Calculated properties

## NbPt2 [Fd-3m]
vdW-DF results
lowest ω_opt(Γ) (< 0 if imaginary): -72.72 cm^-1

## monoclinic ZnHfNbC [P2/m, monoclinic]
GGA-PBEsol results
heat of formation: -0.5 eV/atom

## orthorhombic InB4Sb5 [Imm2, orthorhombic]
HSE results
theoretical E_gap: 0.0 eV

## orthorhombic PbSiCSn [Pmm2, orthorhombic]
GGA-PBEsol results
electronic DOS in a window of about ±0.2 eV centered on the Fermi energy: 0.277 states/eV per atom

## Ti15Cd6Bi2As [Fmmm]
GGA-PBEsol results
bulk modulus K: 112 GPa

## AgIn2F7 [R-3m], -2.25% uniaxial strain along [0001]
HSE results
mean strain normal to the load axis: 0.535 %

## Nb2V3Fe [R-3m], +0.8% biaxial strain in the (0001) plane
SCAN+rVV10 results
electronic DOS in a window of about ±0.2 eV centered on the Fermi energy: 0.826 states/eV per atom

## monoclinic FeMnPtPd2Ni3 [Pm, monoclinic], at 6 GPa
HSE results
remark: doubtful: the cell isn't fully relaxed
volume: 13 Å³/atom

## orthorhombic C6H5I2N [P2_12_12_1, orthorhombic], +2% biaxial strain in the (010) plane
r2SCAN+D3(BJ) results
lattice constant a: 4.477 Å
lattice constant b: 10.59 Å
cell parameter along the c axis: 17.27 Å
ρ_calc: 2.800 g/cm³
average nearest-neighbor distance ⟨dNN⟩: 1.279 Å
minimum distance from H to its nearest neighbors: 1.012 Å
measured: C6H5I2N (P212121): a = 4.387, b = 10.963, c = 16.978 Å (200 K, diffraction, on the paper's own axes)

## tetragonal FeCoPd6 [P4/mmm, tetragonal], -0.75% biaxial strain in the (001) plane
r²SCAN results
volume: 14 Å³/atom

## tetragonal SrPdSn3 [I4mm, tetragonal]
PET-OMat-S (machine-learned potential) results
bulk modulus K: 55 GPa

## beta-TaRu, at 1.5 GPa
LDA (VWN) results
electronic DOS in a window of about ±0.2 eV centered on the Fermi energy: 1.564 states/eV per atom
mean Fermi velocity ⟨vF⟩: 3.436 10⁵ m/s

## orthorhombic BaMn2NP [Cmcm, orthorhombic]
r²SCAN results
remark: not the ground state; doubtful: it relaxed to a cell whose proportions differ from the given one's by over 8%
net magnetic moment μ: 1.9 μ_B/atom

## triclinic CuAs2O6 [P-1, triclinic]
r²SCAN results
remark: doubtful
average electron effective mass: 5.70 m_e

## monoclinic Pb5S2Se2Te [C2/m, monoclinic]
r²SCAN results
remark: doubtful
average electron effective mass: 0.17 m_e

## hexagonal MoWN4 [P-6m2, hexagonal], +2% biaxial strain in the (11-20) plane
HSE results
theoretical direct band gap: 1.402 eV
mh* (harmonic average over directions): 0.374 m_e
ΔE vs. the undeformed cell: 20.59 meV per atom
average in-plane stress (σxx + σyy)/2 (tensile > 0): 17.57 GPa